Calculated properties

| formula | symmetry | system | expt. | functional | wave-like tunneling fraction of κL at 300 K from the Boltzmann transport equation with a machine learning potential [%] | Γ_4ph/Γ_total of heat-carrying modes (300 K, BTE, ML potential) [%] | phonon mean-free-path at a normalised accumulated thermal conductivity of 0.5 at 300 K (Peierls–Boltzmann equation, ML interatomic potential) [nm] | κL along a at 300 K (MLIP, BTE) [W/m·K] | κ_lat along the b axis at 300 K from the phonon Boltzmann equation with a machine-learned potential [W/m·K] | MLIP-based BTE lattice thermal conductivity along c at 300 K [W/m·K] |
|---|---|---|---|---|---|---|---|---|---|---|
| PbLuCuS3 | Pnma | temperature: 300 | - | Boltzmann equation in PET-MAD, on a structure that the potential relaxed and DFT didn't | 33.07 | 20.7 | 2.3 | 0.55 | 1.03 | 0.35 |
| zinc(II) sulfide (ZnS) | P63mc | temperature: 300 | ZnS (phase not stated): thermal conductivity = 27 W/(m K) (polycrystal, CVD, multispectral grade); ZnS (wurtzite, P63mc): thermal conductivity = 27 W/(m K) (in the basal plane) | Boltzmann equation in PET-MAD, on a structure that the potential relaxed and DFT didn't | 0.18 | 22.0 | 435.6 | 41.71 | 41.71 | 42.37 |
| lithium gallium oxide (LiGaO2) | R-3m | temperature: 300 | LiGaO2 (Pna21): thermal conductivity = 17 W/(m K) (single crystal, 295 K, 3-omega) | Boltzmann equation in PET-MAD, on a structure that the potential relaxed and DFT didn't | 4.25 | 9.2 | 15.4 | 12.08 | 12.08 | 5.66 |
| SrAl2Ge2 | Pnma | temperature: 300 | - | Boltzmann equation in PET-MAD, on a structure that the potential relaxed and DFT didn't | 4.26 | 13.8 | 18.9 | 2.71 | 5.58 | 2.29 |
| famatinite-type InGa3N4 | - | temperature: 300 | In0.25Ga0.75N (alloy, P63mc): thermal conductivity = 2.8 W/(m K) (film, 608 nm, 295 K, time-domain thermoreflectance) | Boltzmann equation in PET-MAD, on a structure that the potential relaxed and DFT didn't | 0.00 | 5.0 | 214.3 | 79.16 | 79.16 | 70.28 |
| K2LiAsO4 | Pbca | temperature: 300 | - | Boltzmann equation in PET-MAD, on a structure that the potential relaxed and DFT didn't | 61.00 | 16.0 | 4.0 | 0.68 | 0.69 | 0.65 |
| BiCuO2 | Pbca | temperature: 300 | - | Boltzmann equation in PET-MAD, on a structure that the potential relaxed and DFT didn't | 16.52 | 9.8 | 13.4 | 1.43 | 1.57 | 1.87 |
| La2ZnPtO6 | P21/c | temperature: 300 | - | Boltzmann equation in PET-MAD, on a structure that the potential relaxed and DFT didn't | 10.45 | 5.2 | 29.6 | 3.46 | 3.34 | 4.24 |
| SrBiScHfO6 | Pc | temperature: 300 | - | Boltzmann equation in PET-MAD, on a structure that the potential relaxed and DFT didn't | 35.48 | 13.0 | 13.0 | 1.58 | 1.77 | 1.59 |
| ThRu4As12 | Im-3 | temperature: 300, grain: 50 | - | Boltzmann equation in PET-MAD, on a structure that the potential relaxed and DFT didn't | 6.87 | 7.7 | 18.9 | 3.59 | 3.59 | 3.59 |
| BaBi2O6 | P-31m | temperature: 300 | - | Boltzmann equation in PET-MAD, on a structure that the potential relaxed and DFT didn't | 3.84 | 5.7 | 24.3 | 5.19 | 5.19 | 2.54 |
| Cs2CuCdInS4 | Cc | temperature: 300 | - | Boltzmann equation in PET-MAD, on a structure that the potential relaxed and DFT didn't | 24.13 | 13.9 | 14.0 | 0.50 | 0.60 | 0.60 |
| SrHfO3 | Pnma | temperature: 300 | thermal conductivity = 5.2 W/(m K) (at 300 K), thermal conductivity = 4.54 W/(m K) (orthorhombic perovskite, ceramic, 298 K, 91% dense, laser flash) | Boltzmann equation in PET-MAD, on a structure that the potential relaxed and DFT didn't | 13.93 | 8.7 | 9.0 | 3.98 | 4.77 | 4.14 |
| CaTiCl6 | P321 | temperature: 300 | - | Boltzmann equation in PET-MAD, on a structure that the potential relaxed and DFT didn't | 42.56 | 17.2 | 11.6 | 0.75 | 0.75 | 0.98 |
| KInSb4 | C2 | temperature: 300 | - | Boltzmann equation in PET-MAD, on a structure that the potential relaxed and DFT didn't | 8.00 | 17.0 | 13.0 | 1.06 | 0.62 | 0.38 |
| LiTaSe2 | P63/mmc | temperature: 300 | - | Boltzmann equation in PET-MAD, on a structure that the potential relaxed and DFT didn't | 5.14 | 12.7 | 15.7 | 4.67 | 4.67 | 1.36 |